First-principles data

PBEsol gives an orthorhombic Cu2GeSe3(010) slab in Imm2 (thickness t = 17.8 Å) (remark: doubtful) a N(E) within ~0.2 eV of EF of 0.160 states/eV per atom.
r2SCAN+rVV10 gives a sheet of MnBi2Te4 in R-3m (2 layers) (remark: not the ground state) a CBM depth below vacuum of 3.98 eV.
PBEsol predicts that the (100) surface of K2Na3Cl5 in I4/mmm (4.2 Å film) has a surface formation energy of 0.23 J m⁻².
In the lab, bulk PbSe0.5Te0.5 (alloy, Fm-3m) shows a band gap of 0.3 eV (300 K, optical gap). PBEsol predicts that an ordered PbSe0.5Te0.5(11-20) slab in R-3m (thickness t = 8.9 Å) has a calculated minimum direct energy gap of 0.933 eV.
PBEsol gives Ag at the Ru position in RuFe2Pt in P4/mmm (site fraction 1/8) a N(E) within ~0.4 eV of EF of 1.014 states/eV per atom, a M_tot per cell of 0.002 Bohr magnetons and a maximum site-projected spin moment of 2.578 Bohr magnetons.
SevenNet-l3i5 (machine-learned potential) gives In5GaPSb2As3 in Cm a V/N of 30.1 Å³/atom.
PBEsol predicts that a neutral vacancy on the Si sublattice (site 2 of 3) in GeSi3C3Sn in P3m1 (32 atoms/cell) has a N(E) within ~0.4 eV of EF of 0.127 states/eV per atom.
optB88-vdW gives In at the Sn position (next to 1 S and 5 Se) in ordered SnS0.5Se1.5 in P21/m (25% In-doped) a calculated electronic gap between occupied and empty levels of 0.000 eV.
HSE06@PBE predicts that a sheet of monoclinic InSe in C2/m (1 layer) has a valence band maximum below the vacuum level of 5.83 eV.
rVV10 gives ordered WNbSe1.5S0.5Te2 in P3m1 (remark: doubtful: the average over energy may be far from the value at the Fermi level itself, and can even change the other way) a N(E) within ~0.4 eV of EF of 0.459 states/eV per atom.
optB86b-vdW predicts that a nanosheet of GeP in C2/m (layer count 1) has a CBM depth below vacuum of 4.08 eV.
PET-OMAD-S+D3(BJ) (machine-learned potential) predicts that Bi2Sb4Te9 in C2/m has a V/N of 30.3 Å³/atom.
rev-vdW-DF2 gives a nanosheet of orthorhombic SnSe in Pnma (4L) a mean nearest-neighbor separation of 2.763 Å, a vertical height h between the lowest and highest atoms of 20.41 Å and an average interlayer spacing of 5.829 Å.
Measurements on WO2 (P21/c) find a work function of 4.95 eV. PBE predicts that a rutile-type WO2(100) slab (thickness t = 12.5 Å) has a work function Φ of 5.91 eV.
PBEsol+D3 predicts that a nanosheet of SiP has a CBM depth below vacuum of 4.08 eV.
HSE06@PBE predicts that a Ga2AlSb3(100) slab in I-4m2 (thickness t = 6.6 Å) has a calculated E_gap of 0.65 eV.